Calculated properties

| crystal | space group | system | functional | remark | result | expt. |
|---|---|---|---|---|---|---|
| Y2ZnTiO6 | R-3, no. 148 | - | LDA | - | hole mass (harmonic mean over directions) 0.997 m_e | - |
| CSi3 | P3m1, no. 156 | - | r²SCAN | - | density 2.710 g/cm³; mean distance to the nearest neighbour 2.023 Å; lattice constant a 3.410 Å; lattice constant c 17.57 Å; mean distance from the C site to its 4 nearest neighbours 2.012 Å | - |
| 1T-hafnium diselenide | - | under an applied pressure of 1 GPa | r2SCAN+rVV10 | - | volume 24.5 Å³ per atom | - |
| ZnMoN2 | P63mc, no. 186 | (10-10)-plane biaxial strain: +2% | PBEsol+DMFT | - | largest lasting moment of a d shell in the paramagnet 0.035 μB; largest instantaneous moment of a d shell 1.661 μB | - |
| TlAuI2 | C2/m | +0.5% uniaxial strain along [001] | r²SCAN | - | lattice constant b 6.183 Å; lattice constant c 6.402 Å; density 6.431 g/cm³; mean distance to the nearest neighbour 2.732 Å; shortest distance from I to its first shell of neighbours 2.576 Å; longest distance from I to its first shell of neighbours 2.576 Å | - |
| ordered Rb0.5Na2.5P | P3m1, no. 156 | - | PBEsol | without LO-TO splitting | highest zone-center phonon frequency 239 cm⁻¹ | - |
| ordered Sn0.25Ge0.75 | Pmn21, no. 31 | - | PBEsol | - | formation energy 0.05 eV per atom | - |
| BaPtSn2 | R-3m, no. 166 | - | PBEsol | - | resistivity times mean free path, ρλ (mean over directions) 19.89 10⁻¹⁶ Ω m²; resistivity times mean free path, ρλ (in the basal plane) 16.27 10⁻¹⁶ Ω m²; resistivity times mean free path, ρλ (along c) 35.87 10⁻¹⁶ Ω m²; Poisson's ratio (Hill average) 0.297; longitudinal speed of sound in a polycrystal 3.396 km/s; transverse speed of sound in a polycrystal 1.826 km/s | - |
| HBr phase III | Cmc21 | - | rVV10 | without LO-TO splitting | highest zone-center phonon frequency 2185 cm⁻¹ | - |
| AuSn | Fm-3m, no. 225 | - | r²SCAN | - | density 11.38 g/cm³; mean distance to the nearest neighbour 2.845 Å; lattice constant a 5.691 Å; mean distance from the Au site to its 13 nearest neighbours 3.480 Å | AuSn (δ, P63/mmc): density 11700 kg/m³, or 11.7 g/cm³ |
| Ba4Se2BrCl3 | Cm | - | PET-OMAD-S+D3(BJ) (machine-learned potential) | without LO-TO splitting | highest zone-center phonon frequency 186 cm⁻¹ | - |
| BaAuAs | P63/mmc, no. 194 | - | PBEsol | - | calculated band gap 0.00 eV | - |
| HgHf2Ti | P4/mmm, no. 123 | - | r2SCAN+SOC | - | volume 20.2 Å³ per atom | - |
| NbVCu8 | Cmmm, no. 65 | - | PBEsol | without LO-TO splitting | highest zone-center phonon frequency 291 cm⁻¹ | - |
| Ca2LaFeO6 | Fm-3m, no. 225 | - | PBEsol | not the ground state; without LO-TO splitting | highest zone-center phonon frequency 786 cm⁻¹ | - |
| PbFe2S4 | I4/m, no. 87 | - | r²SCAN | - | mean electron effective mass 0.78 electron masses | - |
| Y5Mg | P-6m2 | - | PBEsol | - | density of states within about 0.2 eV of the Fermi level 1.657 states/eV per atom; shear modulus (Hill average) 20.21 GPa; Young's modulus (Hill average) 51.86 GPa; elastic constant C11 64.20 GPa; elastic constant C12 25.20 GPa; elastic constant C13 26.51 GPa | - |
| WCu2Ni | I4/mmm, no. 139 | - | LDA | - | density of states within about 0.2 eV of the Fermi level 0.604 states/eV per atom; mean Fermi velocity 2.889 10⁵ m/s | - |
| ordered InAs0.8Sb0.2 | I-4, no. 82 | - | WC | without LO-TO splitting | highest zone-center phonon frequency 221 cm⁻¹ | - |
| ordered Ba0.5Sr0.5F2 | P4/mmm, no. 123 | - | SevenNet-l3i5 (machine-learned potential) | - | lowest optical phonon at the zone centre (negative if imaginary) 102.5 cm⁻¹ | - |
| ordered NbS1.5Se0.5 | Pm, no. 6 | - | r2SCAN+D3(BJ) | - | density of states within about 0.2 eV of the Fermi level 0.760 states/eV per atom | - |
| BaYPt2 | Amm2, no. 38 | - | PBEsol | - | formation energy -0.82 eV per atom | - |
| Pb2HgSn2S5 | R-3m, no. 166 | - | PBEsol | - | volume 23.7 Å³ per atom | - |
| ordered Sc0.5In0.5ZrN2 | Cmmm, no. 65 | - | PBEsol | without LO-TO splitting | highest zone-center phonon frequency 558 cm⁻¹ | - |
| orthorhombic nickel germanide | - | - | rev-vdW-DF2 | - | volume 13.9 Å³ per atom | volume 13.40 Å³/atom (diffraction) |
| V2NiSi2 | Immm, no. 71 | - | PBEsol | - | lowest optical phonon at the zone centre (negative if imaginary) 107.9 cm⁻¹ | - |
| CaLuCo2Ge2 | C2/m, no. 12 | - | PBEsol | - | lattice constant a 7.183 Å; lattice constant b 4.140 Å; lattice constant c 7.057 Å; density 7.567 g/cm³; mean distance to the nearest neighbour 2.575 Å; mean distance from Lu to its 12 nearest neighbours 2.804 Å | - |
| Ti3CuZn2 | P4/mmm, no. 123 | - | AM05 | doubtful | net magnetic moment 0.00 μB per atom | - |
| La3ScS | Pm-3m, no. 221 | - | PET-OMat-S (machine-learned potential) | - | shear modulus (Hill average) 23.28 GPa; Young's modulus (Hill average) 59.37 GPa; elastic constant C11 99.09 GPa; elastic constant C12 16.51 GPa; elastic constant C44 15.55 GPa; Poisson's ratio (Hill average) 0.275 | - |
| LaSc5O9 | Cm, no. 8 | uniaxially strained by -0.8% along [010] | r²SCAN | without LO-TO splitting | highest zone-center phonon frequency 678 cm⁻¹ | - |
| Ga5N4 | R-3m, no. 166 | - | r2SCAN+D3(BJ) | - | lowest optical phonon at the zone centre (negative if imaginary) 61.54 cm⁻¹ | - |
| half-Heusler HfPtGe | F-43m, no. 216 | uniaxially strained by +3.6% along [001] | PBEsol | without LO-TO splitting | highest zone-center phonon frequency 185 cm⁻¹ | - |